Compound & Space group & Case & Method & Bulk modulus B [GPa] & observed \\
\hline
cubic BeTe (beryllium telluride) & F4̄3m, No. 216 & at 2 GPa & GGA-PBEsol & 69 & BeTe (F-43m) at ambient pressure: bulk modulus 66.8 GPa \\
tetragonal B₂AsN & P4̄m2, No. 115 & - & GGA-PBE & 193 & - \\
tetragonal Al₂GaP₂As & I4̄m2, No. 119 & - & PET-MAD-S 1.6 (machine-learned potential) & 74 & - \\
cubic Be₃ZnTe₄ (beryllium zinc telluride) & P4̄3m, No. 215 & - & GGA-PBEsol & 58 & - \\
tetragonal KLiTe (potassium lithium telluride) & P4/nmm, No. 129 & - & GGA-PBEsol & 21 & - \\
niningerite (MgS) & - & - & GGA-PBEsol & 78 & bulk modulus 78.9 GPa \\
wurtzite ZnO & P63mc & +1% biaxial strain in the (0001) plane & GGA-PBEsol & 141 & ZnO (wurtzite, P63mc): bulk modulus 142.6 GPa (x-ray diffraction under pressure) \\
cubic BN & F4̄3m, No. 216 & -2% (111) biaxial strain & GGA-PBEsol & 440 & unstrained BN (cubic, F-43m): bulk modulus 369 GPa \\
wurtzite HgTe & P63mc & on the lattice of CdTe & PET-OMAD-S (machine-learned potential) & 41 & unstrained HgTe (4-coordinated): bulk modulus 42.3 GPa \\
hexagonal Be & P6₃/mmc, No. 194 & at 3 GPa & PET-OMAD-S (machine-learned potential) & 133 & Be (hcp, P63/mmc) at ambient pressure: bulk modulus 110 GPa \\
antifluorite Rb₂Se & Fm3̄m, No. 225 & +2.4% (001) biaxial strain & GGA-PBEsol & 13 & - \\
tetragonal TaSiC₂ & P4̄m2, No. 115 & - & SevenNet-0 (machine-learned potential) & 154 & - \\
kotulskite (PdTe) & - & - & PET-OMAD-S (machine-learned potential) & 109 & - \\
orthorhombic SiS2 & Ibam & +1.2% biaxial strain in the (100) plane & PBE+D3(BJ) & 16 & - \\
cubic CaAuSb (calcium gold antimonide) & F4̄3m, No. 216 & - & PET-OMAD-S (machine-learned potential) & 62 & - \\
trigonal Hf₂TaC₂N & P3̄m1, No. 164 & - & GGA-PBEsol & 288 & - \\
cubic Ta-W-Ti-Ru compound TaWTiRu & F4̄3m, No. 216 & - & r²SCAN & 243 & - \\
rhombohedral NaBiS₂ (sodium bismuth sulfide) & R3̄m, No. 166 & - & PET-OMAD-S (machine-learned potential) & 42 & - \\
Pb3STe2 & P-3m1 & - & GGA-PBEsol & 49 & - \\
L12 Pt₃Sn & Pm3̄m, No. 221 & at 12 GPa & GGA-PBEsol & 294 & - \\
rhombohedral ordered Hf₀.₅Ti₀.₅N & R3m, No. 160 & - & PET-MAD-S 1.6 (machine-learned potential) & 187 & - \\
ZnLa & Pm-3m & on the lattice of MgLa & GGA-PBEsol & 24 & - \\
B1 CsI & - & - & GGA-PBEsol & 10 & CsI (CsCl structure, Pm-3m): bulk modulus 11.9 GPa (from equation-of-state fit, high-pressure X-ray diffraction) \\
tetragonal ZnAlInSe₄ (zinc aluminum indium selenide) & I4̄, No. 82 & - & GGA-PBEsol & 39 & - \\